First-principles data

hexagonal Ti5Si3 [P6_3/mcm]; optB86b-vdW; unit-cell edge length a 7.441 angstrom; c-axis lattice parameter 5.097 angstrom [experiment: a = 7.444, c = 5.143 Å (hexagonal)]
hcp Tc; r2SCAN+D3; unit-cell edge length a 2.726 angstrom; c-axis lattice parameter 4.365 angstrom [experiment: a = 2.73 Å (hcp, 298 K)]
cubic Sr(NO3)2 [Pa-3]; BEEF-vdW; unit-cell edge length a 7.981 angstrom [experiment: a = 7.83 Å (G2_1 type, cubic)]
antifluorite Mg2Ge; AM05; unit-cell edge length a 6.370 angstrom [experiment: a = 6.378 Å]
FeB-type YPt; r2SCAN0; unit-cell edge length a 7.006 angstrom; b-axis length 4.521 angstrom; c-axis lattice parameter 5.541 angstrom
CsInTe2 [C2/c]; vdW-DF2; unit-cell edge length a 12.937 angstrom; b-axis length 12.936 angstrom; c-axis lattice parameter 18.683 angstrom; β 99.86 degrees
Ruddlesden-Popper Ba3Zr2S7 [P4_2/mnm]; r2SCAN0; unit-cell edge length a 7.106 angstrom; c-axis lattice parameter 25.415 angstrom [experiment: a = 7.071, c = 25.418 Å (n=2 Ruddlesden-Popper, tetragonal, single crystal, 100 K, single-crystal X-ray diffraction)]
Pd2MnSn [Fm-3m]; r2SCAN; unit-cell edge length a 6.395 angstrom [experiment: a = 6.383 Å (polycrystal, X-ray diffraction)]